Within r2SCAN+rVV10, spinel Cu2GeO4 is found to have a calculated minimum direct energy gap of 1.61 eV. VO2 in C2/m was studied in r2SCAN+U, where its calculated minimum direct energy gap equals 0.82 eV. Within r2SCAN+rVV10, I2 Mn1 Sn2 Te2 in R-3m is found to have a calculated minimum direct energy gap of 0.99 eV. Ba2 Cl1 In1 O3 in P4/nmm was studied in hybrid DFT (HSE06), where its calculated minimum direct energy gap equals 4.19 eV. M-type LuTaO4 in C2/c was studied in r2SCAN+rVV10, where its calculated minimum direct energy gap equals 4.71 eV. Within DFT (r2SCAN), PbCl2 in P42/mnm is found to have a calculated minimum direct energy gap of 3.59 eV. In experiments on PbCl2 (orthorhombic, Pnma), the band gap is 4.86 eV (5 K, from n=1 and n=2 excitons, assumed hydrogenic, exciton series). brookite TiO2 in Pbca was studied in r2SCANh, where its calculated minimum direct energy gap equals 3.61 eV, its mass per unit volume equals 4.16 g/cm³ and its E_compound − E_competing phases equals 6 meV atom⁻¹. Experiment gives it a band gap of 3.0 eV (brookite) and a density of 4170 kg/m³, or 4.17 g/cm³ (brookite). Within hybrid DFT (HSE06), KNaS2 in P63/mmc is found to have a calculated minimum direct energy gap of 2.29 eV. F6 In1 K2 Li1 in R3 was studied in PBE0, where its calculated minimum direct energy gap equals 8.34 eV, its mass per unit volume equals 3.20 g/cm³ and its E_compound − E_competing phases equals 77 meV atom⁻¹. LiIrTe2 in P-3m1 was studied in hybrid DFT (HSE06), where its calculated minimum direct energy gap equals 1.01 eV. Cs1 S6 Ta2 Tl1 in P3m1 was studied in hybrid DFT (HSE06), where its calculated minimum direct energy gap equals 0.88 eV. Within DFT-PBE, tin selenide in P4/nmm is found to have a calculated minimum direct energy gap of 0.48 eV. Measurements on SnSe (orthorhombic layered Pmcn, Pnma) find a smallest direct gap of 1.05 eV (300 K, polarised white-light reflection/transmission).